When ScGa3C3 (space group P63/mmc, #194) is calculated with PET-OMat-S (machine-learned potential) (remark: without LO-TO splitting), the highest phonon wavenumber at q = 0 (without LO–TO splitting) is 658 1/cm.
We ran GGA-PBE on ZnCu2 (space group I4/mmm, #139) (+1% biaxial strain in the (001) plane) (remark: without LO-TO splitting) and found that its highest phonon wavenumber at q = 0 (without LO–TO splitting) is 187 1/cm.
We ran PW91 on WNi2Al (space group Fm-3m, #225) (remark: without LO-TO splitting) and found that its highest phonon wavenumber at q = 0 (without LO–TO splitting) is 293 1/cm.
Experiment gives unstrained Cu2O (cuprite, Pn-3m) a highest zone-centre phonon of 605 cm⁻¹ (single crystal, infrared reflectance with Kramers-Kronig transformation). We ran r²SCAN on Cu2O (space group Pn-3m) (+2.4% biaxial strain in the (110) plane, other dimensions held) (remark: without LO-TO splitting) and found that its highest phonon wavenumber at q = 0 (without LO–TO splitting) is 599 1/cm.
Experiment gives unstrained AlP (zincblende, F-43m) a zone-centre TO phonon of 54.5 meV. We ran GGA-PBEsol on cubic aluminum phosphide (-0.8% uniaxial strain along [110]) (remark: without LO-TO splitting) and found that its highest phonon wavenumber at q = 0 (without LO–TO splitting) is 438 1/cm.
When Sn3Se2Te (space group P-3m1, #164) is calculated with rSCAN (remark: without LO-TO splitting), the highest phonon wavenumber at q = 0 (without LO–TO splitting) is 151 1/cm.
We ran PET-MAD-S 1.6 (machine-learned potential) on NaYCdN2 (space group P-4m2, #115) (remark: without LO-TO splitting) and found that its highest phonon wavenumber at q = 0 (without LO–TO splitting) is 417 1/cm.
When hexagonal delafossite ScCuO2 (-1.2% biaxial strain in the (10-10) plane) is calculated with PET-OMat-S+D3(BJ) (machine-learned potential) (remark: without LO-TO splitting), the highest phonon wavenumber at q = 0 (without LO–TO splitting) is 765 1/cm.